PBE run on Ir2PtCuAl4 in Pm, +1% uniaxial strain along [100] finished: volume = 14.4 Å³ per atom
vdW-DF run on LiCl (lithium chloride) in I4/mmm finished: volume = 22.0 Å³ per atom; vs experiment: LiCl (Fm-3m): volume = 17.00 Å³/atom (diffraction)
PET-MAD-S 1.6 (machine-learned potential) run on HfGeTiSiO8 in I-4m2 finished: volume = 10.8 Å³ per atom
LDA run on ordered Si0.5Ge0.5 in P3m1, 4 GPa finished: volume = 19.7 Å³ per atom
PBEsol run on Pb2ZrTiO6 (lead zirconate titanate 50/50) in Amm2, 10 GPa finished: volume = 12.6 Å³ per atom
PBEsol run on FePd (iron palladium) in Pm-3m, 3 GPa (remark: not the ground state) finished: volume = 13.3 Å³ per atom
PET-OMAD-S (machine-learned potential) run on BAs (boron monoarsenide) in P63/mmc finished: volume = 12.4 Å³ per atom; vs experiment: BAs (F-43m): volume = 13.63 Å³/atom (diffraction)
r2SCAN run on ordered Si0.5Ge2.5N4 in Pm, biaxially strained by +0.8% in the (001) plane finished: volume = 12.1 Å³ per atom
SevenNet-l3i5+D3(BJ) (machine-learned potential) run on MgCd3S2Se2 in Cm finished: volume = 26.1 Å³ per atom
PET-OMAD-S (machine-learned potential) run on platinum palladium nickel germanide (PtPd2NiGe4) in Pm, biaxially strained by -4.5% in the (001) plane finished: volume = 14.8 Å³ per atom
PBEsol run on indium gallium aluminum antimonide (In2GaAlSb4) in P3m1 finished: volume = 32.6 Å³ per atom
MS2 run on YBe2N2Cl in P-6m2 finished: volume = 11.7 Å³ per atom
PET-OMat-S (machine-learned potential) run on NaSb3O9 in P6/mmm, biaxially strained by +1% in the (0001) plane finished: volume = 15.1 Å³ per atom
r2SCAN run on strontium niobium sulfide (Sr3Nb2S7) in C2/m, 1.5 GPa finished: volume = 23.3 Å³ per atom
MACE-MPA-0 (machine-learned potential) run on HfLa2N2S2 in P-6m2 finished: volume = 20.3 Å³ per atom
GFN1-xTB (tight binding) run on 15R-carborundum, uniaxial strain ∥ [0001]: +0.5% finished: volume = 11.3 Å³ per atom; vs experiment: unstrained SiC (P3m1): volume = 10.34 Å³/atom (diffraction)